Simulation summary

With PET-OMat-S+D3(BJ) (machine-learned potential), we obtain for rhombohedral PbBi<sub>6</sub>Se<sub>10</sub> (R-3m, #166) (remark: without LO-TO splitting) a highest optical phonon frequency at Γ of 179 cm⁻¹. With PET-OMat-S (machine-learned potential), we obtain for hexagonal Ta<sub>2</sub>NbP<sub>3</sub> (P-62c, #190) (remark: without LO-TO splitting) a highest optical phonon frequency at Γ of 406 cm⁻¹. With DFT (PBE), we obtain for a sheet of TiSeTe (on the lattice of MoSeTe) (remark: without LO-TO splitting) a highest optical phonon frequency at Γ of 332 cm⁻¹. With PET-OMat-S (machine-learned potential), we obtain for a nanosheet of Sc<sub>2</sub>SeTe<sub>2</sub> (remark: without LO-TO splitting) a highest optical phonon frequency at Γ of 258 cm⁻¹. With PET-MAD-S 1.6+D3(BJ) (machine-learned potential), we obtain for rhombohedral GaLaO<sub>3</sub> (remark: without LO-TO splitting) a highest optical phonon frequency at Γ of 716 cm⁻¹. Calculations on monoclinic Y<sub>6</sub>InAlN<sub>8</sub> (C2/m, #12) (uniaxial strain ∥ [100]: +1.5%) with DFT (PBEsol) (remark: without LO-TO splitting) yield a highest optical phonon frequency at Γ of 596 cm⁻¹. With MACE-MPA-0 (machine-learned potential), we obtain for cubic Ir<sub>3</sub>Al (Pm-3m, #221) (constrained to the Ir<sub>3</sub>In lattice) (remark: without LO-TO splitting) a highest optical phonon frequency at Γ of 150 cm⁻¹. Calculations on tetragonal Zn<sub>4</sub>Sb<sub>2</sub>S (P4/mmm, #123) with PET-MAD-S 1.6 (machine-learned potential) (remark: without LO-TO splitting) yield a highest optical phonon frequency at Γ of 233 cm⁻¹. Calculations on TeCrO6 (Pm) with PBE+D3(BJ) (remark: without LO-TO splitting) yield a highest optical phonon frequency at Γ of 1034 cm⁻¹. Calculations on monoclinic WHfO<sub>4</sub> (P2/c, #13) with MACE-MPA-0 (machine-learned potential) (remark: doubtful: it relaxed to a cell whose proportions differ from the given one's by over 8%; without LO-TO splitting) yield a highest optical phonon frequency at Γ of 678 cm⁻¹. Experiment gives CaO (Fm-3m) a highest zone-centre phonon of 295 cm⁻¹ (infrared dielectric response). Calculations on B1 CaO with rigid-ion Morse (force field) (remark: without LO-TO splitting) yield a highest optical phonon frequency at Γ of 391 cm⁻¹. Calculations on cubic CuAl (Pm-3m, #221) (constrained to the NiAl lattice) with DFT (r2SCAN) (remark: without LO-TO splitting) yield a highest optical phonon frequency at Γ of 316 cm⁻¹.